Computed values

- ScZn2Sn (P4/mmm): r2SCAN meta-GGA volume 18.2 Å³/atom
- Si3B18As8Se (P321): r²SCAN+rVV10 volume 13.9 Å³/atom
- La2Ir5B2 (R-3m): r2SCAN meta-GGA volume 15.7 Å³/atom
- Na2In2GeSe6 (Cc): r²SCAN+rVV10 volume 28.4 Å³/atom; vs measured: volume 28.33 Å³/atom (293 K, diffraction)
- Cs3GaPb4 (Cmcm): r2SCAN meta-GGA volume 49.4 Å³/atom
- Sr3BrF5 (Cmcm): GGA-PBE volume 18.2 Å³/atom
- CrSi2-type WAl2 (P6222): GGA-PBE volume 15.5 Å³/atom
- K2AgCuF6 (P4/mmm): r2SCAN meta-GGA volume 14.8 Å³/atom
- FeZrI3Cl3 (R3): r²SCAN+rVV10 volume 31.6 Å³/atom
- (C2H8N)2(Br2)Cl2 (C2/m): r²SCAN+rVV10 volume 10.9 Å³/atom
- SrCaCo2O5 (P1): r²SCAN+U volume 12.6 Å³/atom
- Cu2BeAl2S5 (C222): GGA-PBE volume 17.9 Å³/atom
- Rb2AgLuI6 (Fm-3m): HSE06 hybrid DFT volume 43.3 Å³/atom
- Li5CoO4 (Pmmn): r2SCAN meta-GGA volume 9.5 Å³/atom
- BeF2 (P42/mmc): GGA-PBE volume 20.6 Å³/atom; vs measured: BeF2 (P6222): volume 12.43 Å³/atom (diffraction)
- full-Heusler Ni2VSn: GGA-PBEsol volume 13.2 Å³/atom; vs measured: volume 13.74 Å³/atom (diffraction)